Computed values

compound	space group	method	ΔEf [eV atom⁻¹]	measured
MgAlH5	C2221, no. 20	DFT-r2SCAN	-0.14	-
Au7CdAl2	I4/mmm, no. 139	DFT-r2SCAN	-0.25	-
BaHf4N6	Cmcm, no. 63	r²SCANh	-1.76	-
Y8CN3	R-3m, no. 166	r²SCAN+rVV10	-1.07	-
NbB3	C2/c, no. 15	DFT-PBEsol	-0.55	-
Sc8Ti9WB36	R-3m, no. 166	DFT-PBEsol	-1.00	-
Pd8Si	I4/mmm, no. 139	DFT-r2SCAN	-0.19	-
InAsSe	Pbam, no. 55	r²SCAN+rVV10	-0.43	-
InSb2Se4	R-3m, no. 166	r²SCAN+rVV10	-0.33	-
double perovskite LiLa2MoO6	-	r²SCAN+U	-3.03	-
MnGe23O48	C2, no. 5	r²SCANh	-1.76	-
MgNi12Al3	P4/mmm	DFT-r2SCAN	-0.33	-
In2SnS	I-42d, no. 122	r²SCAN+rVV10	-0.28	-
PbCd16Zn7Se16S8	Pm, no. 6	HSEsol	-0.76	-
ZrMo2O8	Pmn21	DFT-r2SCAN	-2.53	-
RbClF	I4/mmm, no. 139	r²SCAN+rVV10	-2.06	-
Mn2Fe3Al4	P-3m1, no. 164	DFT-r2SCAN	-0.23	-
BiNi2Te2	P63/mmc, no. 194	r²SCAN+rVV10	-0.18	-
cubic double perovskite Ba2MgWO6	-	DFT-PBEsol	-2.84	-
Sr7Cu16MgO24	C2, no. 5	r²SCAN+U	-1.55	-
Zr2N2S	P63/mmc, no. 194	DFT-r2SCAN	-1.99	-
AgSc6S4	Cmcm, no. 63	DFT-r2SCAN	-1.61	-
HoAsSe	Pnma, no. 62	DFT-r2SCAN	-1.66	-
Cu2NiSnO4	P2/m, no. 10	DFT-r2SCAN	-1.17	-
2H-WS2	P63/mmc	r²SCAN+rVV10	-0.91	formation enthalpy = -259.4 kJ/mol (thermochemical tables)
Ti15NbN8	Imm2, no. 44	DFT-r2SCAN	-1.43	-
PbSbO2I	I4mm, no. 107	HSE06+D3	-1.07	-
AlGeTe3	R-3	r²SCAN+rVV10	-0.30	-
alpha-CaAlF5	-	DFT-r2SCAN	-4.03	-
Ba5Co4MnO14	P21, no. 4	r²SCAN+U	-2.11	-
SrSb2	P21/m, no. 11	r²SCAN+rVV10	-0.82	-
Hf4Mn2In5	P2/m	DFT-r2SCAN	-0.21	-